Simulation summary

We ran PBE0 on TiOCl [Pmmn] and found that its isotropic shear modulus is 14.3 GPa, its isotropic Young's modulus is 34.7 GPa, its isotropic Poisson's ratio is 0.211, its elastic constant C11 is 89.8 GPa, its elastic constant C12 is 25.2 GPa and its elastic constant C13 is 1.0 GPa. We ran BLYP on Cr2O3 [R-3c] and found that its elastic constant C33 is 310 GPa, its elastic constant C44 is 134 GPa and its elastic constant C66 is 93.7 GPa. Experimentally, it has a C33 of 362 GPa (single crystal) and a C44 of 159 GPa (single crystal). We ran revPBE+D3 on triclinic CuWO4 [P-1] and found that its lattice constant a is 4.726 Å, its lattice constant b is 4.903 Å, its lattice constant c is 5.925 Å, its cell angle α is 87.82 degrees, its cell angle β is 82.17 degrees and its cell angle γ is 87.04 degrees. Experimentally, it has a = 4.709, b = 5.845, c = 4.884 Å (triclinic cuproscheelite, powder x-ray diffraction, on the paper's own axes). When NaCl is calculated with r²SCANh, the isotropic shear modulus is 17.1 GPa, the isotropic Young's modulus is 42.5 GPa, the isotropic Poisson's ratio is 0.241, the elastic constant C11 is 58.9 GPa, the elastic constant C12 is 11.6 GPa and the elastic constant C13 is 11.6 GPa. As measured, NaCl (Fm-3m) has a shear modulus of 14.7 GPa (polycrystal, 98% dense), a Young's modulus of 40 GPa (polycrystal, hot forged), a Poisson's ratio of 0.25 (298 K), a C11 of 49 GPa (rock salt) and a C12 of 13.1 GPa (300 K). We ran RPBE on Sr2YNbO6 [P2_1/c] and found that its lattice constant a is 5.890 Å, its lattice constant b is 5.978 Å, its lattice constant c is 10.218 Å and its cell angle β is 124.97 degrees. When alpha-P4S3 [Pnma] is calculated with r²SCAN0, the lattice constant a is 10.711 Å, the lattice constant b is 9.829 Å and the lattice constant c is 14.408 Å. When it is measured, a = 10.456, b = 9.548, c = 13.625 Å (diffraction, on the paper's own axes). We ran DFT (r2SCAN) on AuCl3 [P2_1/c] and found that its volume is 28 Å³ per atom. Measurements on it find a volume of 26.81 Å³/atom (diffraction). When orthorhombic LaScO3 [Pnma] is calculated with DFT (PBEsol), the volume is 13 Å³ per atom. In the lab, it shows a volume of 13.31 Å³/atom (diffraction). We ran vdW-DF2 on cubic Lu2O3 and found that its volume is 15 Å³ per atom. As measured, it has a volume of 14.04 Å³/atom (diffraction). When K3SmGa3B12S12I [P6_322] is calculated with HSEsol, the lattice constant a is 12.865 Å and the lattice constant c is 9.214 Å. Measurements on it find a = 12.921, c = 9.318 Å (293 K, diffraction). We ran PET-OMATPES (a learned potential that was trained on r²SCAN), at its own relaxed structure and not DFT's on SiS2-type BeCl2 and found that its volume is 24 Å³ per atom. Experiment gives it a volume of 22.58 Å³/atom (diffraction). When Ni3TeO6 [R3] (geometry: r2SCAN+U) is calculated with PBEsol with its own U and V, the spin moment of Ni is 1.70 μB. As measured, it has an ordered moment of 1.93 μB (for Ni, taken as equal on the three Ni sites, at 1.5 K, by neutron diffraction, on a powder).